DFT results

Within r²SCAN+rVV10, TlSrBr3 in Cmcm is found to have a theoretical band gap of 3.97 eV. TiTeSe4 in Cmcm was studied in optB86b-vdW, where its theoretical band gap equals 0.00 eV. Within DFT-HSE06, Li3ErCl6 in P321 (remark: 4f levels left out) is found to have a theoretical band gap of 6.65 eV. SrBr2 in Pnma was studied in DFT-HSE06, where its theoretical band gap equals 5.69 eV. Within DFT-PBE, ThRu2Si2 in I4/mmm is found to have a theoretical band gap of 0.00 eV. HfCu2Si2 in Cmcm was studied in DFT-r2SCAN, where its theoretical band gap equals 0.00 eV. Within r²SCAN+rVV10, SrCu2GeSe4 in Ama2 is found to have a theoretical band gap of 0.91 eV. Within DFT-r2SCAN, Y2O2S in P6_3/mmc is found to have a theoretical band gap of 3.26 eV. In experiments on Y2O2S (P-3m1), the band gap is 4.7 eV. Within DFT-r2SCAN, KBa4B3N6 in Im-3m is found to have a theoretical band gap of 2.48 eV. Within DFT-HSE06, Tl2CO3 in C2/m is found to have a theoretical band gap of 3.60 eV. Within DFT-HSE06, Cs2PtI6 in Fm-3m is found to have a theoretical band gap of 1.15 eV. Experiment gives it an optical gap of 1.3 eV (powder, UV-vis-NIR with integrating sphere). Within r²SCAN+rVV10, NiHf2S6 in P-3m1 is found to have a theoretical band gap of 0.35 eV. Within DFT-PBEsol, NaVN2 in I-42d is found to have a theoretical band gap of 1.49 eV. Within vdW-DF3-opt2, BiICl2 in P-1 is found to have a theoretical band gap of 2.55 eV. Within DFT-r2SCAN, PaAu2Al in Fm-3m is found to have a theoretical band gap of 0.00 eV. PtPb3 in P6_3/mcm was studied in DFT-r2SCAN, where its theoretical band gap equals 0.00 eV. Within r²SCAN+rVV10, HfPdPb in P4/nmm is found to have a theoretical band gap of 0.00 eV. Within HSE06+D3, Cs2Ba2Mg3(CO3)6 in R-3 is found to have a theoretical band gap of 5.51 eV. Ac2BiTe in R-3m was studied in DFT-r2SCAN, where its theoretical band gap equals 0.00 eV. Within DFT-PBEsol, IrB3S3 in Cmc2_1 is found to have a theoretical band gap of 1.90 eV. Within HSE06+D3, ZrS2Br2 in P-1 is found to have a theoretical band gap of 2.21 eV. Within DD-r²SCANH with spin-orbit coupling, alpha-BiAsO4 is found to have a theoretical band gap of 5.13 eV. Within DD-r²SCANH with spin-orbit coupling, LiAgO in I4/mmm is found to have a theoretical band gap of 2.92 eV. TlSrLuO4 in Pnma was studied in DFT-HSE06, where its theoretical band gap equals 3.00 eV.